First-principles data

Task: estimate the GGA-PBE result for a (10-10) slab of wurtzite gallium(III) nitride (space group P63mc, #186) (5.6 Å thick).
Answer: CBM depth below vacuum 3.91 eV
When it is measured, the electron affinity is 4.06 eV ((10-10) face, scanning tunnelling spectroscopy in vacuum).

Task: estimate the PBE+D3(BJ) result for a sheet of ordered WSe1.5S0.5 (space group Cm, #8) (layer number N = 1) (remark: doubtful).
Answer: CBM depth below vacuum 3.69 eV

Task: estimate the LDA result for a sheet of SnHfO3 (space group R-3, #148) (layer number N = 1).
Answer: CBM depth below vacuum 2.14 eV

Task: estimate the r²SCAN result for a (110) slab of rock-salt magnesia (7.5 Å thick).
Answer: CBM depth below vacuum 2.41 eV
In the lab, MgO (Fm-3m) shows an electron affinity of 1 eV.